At the r²SCAN+rVV10 level, CdGe₂SiTe₅ (space group P3m1, No. 156) (-0.8% (0001) biaxial strain) shows a calculated energy gap of 0.00 eV.

According to HSE06, CsCl-type TiAu has a net magnetization of 0.79 μB per atom.

According to r2SCAN, Li₂Ni₂B₂O₇ (space group P3̄1c, No. 163) has a maximum site-projected spin moment of 1.850 μB.

At the PBE level, Zr₂Nb₆C₃N₅ (space group P3m1, No. 156) (+3% (0001) biaxial strain) (remark: doubtful) shows a strain energy of 24.18 meV atom⁻¹.

At the PBEsol level, indium silver oxide (InAg₃O₂) (space group Cmme, No. 67) (P = 2 GPa) shows a cell volume per atom of 17.0 Å3/atom.

When La2Ag2Ti3O10 (I4/mmm) at ambient pressure is measured, the volume is 12.43 Å³/atom (diffraction). At the LDA level, Ruddlesden–Popper La₂Ag₂Ti₃O₁₀ (P = 10 GPa) shows a cell volume per atom of 11.2 Å3/atom.

According to PBE+D3(BJ), ordered Mo₀.₇₅W₀.₂₅S₂ (space group Imm2, No. 44) (+1.5% axial strain along [001] at fixed cross-section) has a hole effective mass (harmonic mean over directions) of 0.674 m₀, a strain energy of 2.591 meV atom⁻¹ and a uniaxial stress (tension positive) of 3.381 GPa.

Experimentally, unstrained HgTe (F-43m) has a band gap of 0 eV (a semimetal, at an unstated temperature). According to PBEsol, mercury telluride (HgTe) (space group P3₂21, No. 154) (-1.5% uniaxial deformation along [11̄00]) has a calculated lowest direct band-gap energy E_dir of 0.560 eV.